Calculated properties

Task: estimate the PET-OMat-S (machine-learned potential) result for Pb2CGe (P-4m2, No. 115).
Answer: heat of formation 0.96 eV atom⁻¹

Task: estimate the PBEsol result for Sn2CN4 (Aea2, No. 41).
Answer: heat of formation 0.26 eV atom⁻¹

Task: estimate the PBEsol result for ordered Ga0.75Al0.25As (Pmm2, No. 25).
Answer: heat of formation -0.34 eV atom⁻¹

Q: What does optB86b-vdW give for TiMoN (C2, No. 5) (remark: doubtful: it includes the strain energy of another functional's geometry)?
A: The heat of formation is -0.97 eV atom⁻¹.

Task: estimate the PBEsol result for NaAuCl2 (Amm2, No. 38).
Answer: heat of formation -0.81 eV atom⁻¹

Task: estimate the LDA result for SrRuO3 (Cmcm, No. 63).
Answer: heat of formation -2.19 eV atom⁻¹

Q: What does vdW-DF give for HfZrO4 (R-3m) (remark: doubtful: it includes the strain energy of another functional's geometry)?
A: The heat of formation is -3.60 eV atom⁻¹.

Task: estimate the MS2 result for rhombohedral BiFeO3 (remark: not the ground state; doubtful: it includes the strain energy of another functional's geometry).
Answer: heat of formation -1.21 eV atom⁻¹

Task: estimate the PET-MAD-S 1.6 (machine-learned potential) result for Pb2SbCl (P3m1).
Answer: heat of formation -0.49 eV atom⁻¹

Q: What does r²SCAN give for wüstite (FeO) (starting from the halite prototype) (remark: doubtful: it includes the strain energy of another functional's geometry)?
A: The heat of formation is -1.26 eV atom⁻¹.
When it is measured, the formation enthalpy is -266.52 kJ/mol (298 K).

Task: estimate the r²SCAN result for VAg3 (Pm-3m, No. 221) (remark: doubtful: it includes the strain energy of another functional's geometry).
Answer: heat of formation 0.25 eV atom⁻¹

Task: estimate the MACE-MPA-0 (machine-learned potential) result for InSc2AlN4 (I-4m2).
Answer: heat of formation -1.10 eV atom⁻¹

Task: estimate the PBE+U result for Li4AuNiO5 (Cmcm, No. 63).
Answer: heat of formation -1.54 eV atom⁻¹

Task: estimate the vdW-DF-cx result for Pb2ZrHfO6 (I4mm, No. 107).
Answer: heat of formation -2.80 eV atom⁻¹

Task: estimate the vdW-DF-cx result for SrPbO3 (Pm-3m, No. 221) (remark: doubtful: it includes the strain energy of another functional's geometry).
Answer: heat of formation -1.73 eV atom⁻¹
In experiments on SrPbO3 (Pnma), the formation enthalpy is -949.4 kJ/mol (powder, 298.15 K, isoperibol solution calorimetry in 6M HCl).

Q: What does PBEsol give for KLaRu2O6 (P4/mmm) (remark: doubtful: it includes the strain energy of another functional's geometry)?
A: The heat of formation is -1.90 eV atom⁻¹.